First-principles data

PtSSe in P3m1, no. 156, +0.5% uniaxial deformation along [11-20]; r²SCAN+D3(BJ); atomic volume 20 A^3/atom
cubic perovskite calcium titanate; MACE-MPA-0 (machine-learned potential); atomic volume 12 A^3/atom; vs measured: CaTiO3 (Pnma): volume = 11.17 Å³/atom (diffraction)
Mg<sub>2</sub>CuInS<sub>4</sub> in I-42m, no. 121; optB88-vdW; atomic volume 23 A^3/atom
TaCoSe5 in Cmcm; r²SCAN+rVV10; atomic volume 21 A^3/atom
Mn2Pt3Ni2 in Cm; DFT-r2SCAN; atomic volume 14 A^3/atom
Ba<sub>2</sub>ZrSnO<sub>6</sub> in P4/mmm, no. 123; SevenNet-l3i5 (machine-learned potential); atomic volume 15 A^3/atom
SrMgCdSi<sub>2</sub> in P4<sub>2</sub>/mmc, no. 131; DFT-r2SCAN; atomic volume 22 A^3/atom
TiNi4Pt in F-43m, at 10 GPa; WC; atomic volume 11 A^3/atom